First-principles data

HSE06 hybrid DFT predicts that Ti2VO4 [Fdd2] (temperature: 300) (remark: without scattering by spins) has a HSE06 BTE lattice thermal conductivity κ_L in the best-conducting direction at room temperature of 12.59 W/(m·K), an average lattice thermal conductivity without isotope scattering at room temperature from the Boltzmann transport equation using HSE06 of 9.96 W/(m·K), a lattice contribution to the a-axis thermal conductivity at room temperature (HSE06 + BTE) of 9.31 W/(m·K), a lattice thermal conductivity along the b axis at room temperature from the Boltzmann transport equation with HSE06 of 7.83 W/(m·K) and a component of the lattice thermal conductivity tensor along c at room temperature (DFT-HSE06, BTE) of 12.59 W/(m·K). As measured, CuGaTe2 (I-42d) has a thermal conductivity of 6.7 W/(m K) (300 K, less the electrons' part, lattice part). HSE06 hybrid DFT gives chalcopyrite CuGaTe2 [I-42d] (temperature: 300) a HSE06 BTE lattice thermal conductivity κ_L in the best-conducting direction at room temperature of 10.26 W/(m·K), an average lattice thermal conductivity without isotope scattering at room temperature from the Boltzmann transport equation using HSE06 of 10.11 W/(m·K), a HSE06-BTE ratio of four-phonon to total scattering for heat-conducting modes at room temperature of 15.0 %, a phonon mean free path at 50% cumulative lattice thermal conductivity at room temperature (BTE, HSE06) of 158.1 nm, a lattice contribution to the a-axis thermal conductivity at room temperature (HSE06 + BTE) of 9.77 W/(m·K) and a lattice thermal conductivity along the b axis at room temperature from the Boltzmann transport equation with HSE06 of 9.77 W/(m·K). HSE06 hybrid DFT gives Al2Si2O7 [C2/c] a HSE06 BTE lattice thermal conductivity κ_L in the best-conducting direction at room temperature of 23.59 W/(m·K). HSE06 hybrid DFT gives Ge3P4 [P-43m] (temperature: 300) a HSE06 BTE lattice thermal conductivity κ_L in the best-conducting direction at room temperature of 24.67 W/(m·K), an average lattice thermal conductivity without isotope scattering at room temperature from the Boltzmann transport equation using HSE06 of 29.92 W/(m·K), a HSE06-BTE ratio of four-phonon to total scattering for heat-conducting modes at room temperature of 6.4 %, a phonon mean free path at 50% cumulative lattice thermal conductivity at room temperature (BTE, HSE06) of 97.6 nm, a lattice contribution to the a-axis thermal conductivity at room temperature (HSE06 + BTE) of 24.67 W/(m·K) and a lattice thermal conductivity along the b axis at room temperature from the Boltzmann transport equation with HSE06 of 24.67 W/(m·K). HSE06 hybrid DFT gives Ba2 O5 Sc2 [No. 55] (temperature: 300) a HSE06 BTE lattice thermal conductivity κ_L in the best-conducting direction at room temperature of 4.27 W/(m·K), an average lattice thermal conductivity without isotope scattering at room temperature from the Boltzmann transport equation using HSE06 of 3.76 W/(m·K), a HSE06-BTE ratio of four-phonon to total scattering for heat-conducting modes at room temperature of 6.2 %, a phonon mean free path at 50% cumulative lattice thermal conductivity at room temperature (BTE, HSE06) of 21.1 nm, a lattice contribution to the a-axis thermal conductivity at room temperature (HSE06 + BTE) of 4.27 W/(m·K) and a lattice thermal conductivity along the b axis at room temperature from the Boltzmann transport equation with HSE06 of 3.44 W/(m·K). HSE06 hybrid DFT predicts that SrLu2O4 [Cmcm] (temperature: 300) has a HSE06 BTE lattice thermal conductivity κ_L in the best-conducting direction at room temperature of 11.83 W/(m·K), an average lattice thermal conductivity without isotope scattering at room temperature from the Boltzmann transport equation using HSE06 of 8.43 W/(m·K), a HSE06-BTE ratio of four-phonon to total scattering for heat-conducting modes at room temperature of 7.6 %, a phonon mean free path at 50% cumulative lattice thermal conductivity at room temperature (BTE, HSE06) of 25.6 nm, a lattice contribution to the a-axis thermal conductivity at room temperature (HSE06 + BTE) of 11.83 W/(m·K) and a lattice thermal conductivity along the b axis at room temperature from the Boltzmann transport equation with HSE06 of 7.50 W/(m·K). HSE06 hybrid DFT predicts that orthorhombic perovskite NdScO3 has a HSE06 BTE lattice thermal conductivity κ_L in the best-conducting direction at room temperature of 5.51 W/(m·K). HSE06 hybrid DFT predicts that CdSnP2 chalcopyrite has a HSE06 BTE lattice thermal conductivity κ_L in the best-conducting direction at room temperature of 20.40 W/(m·K).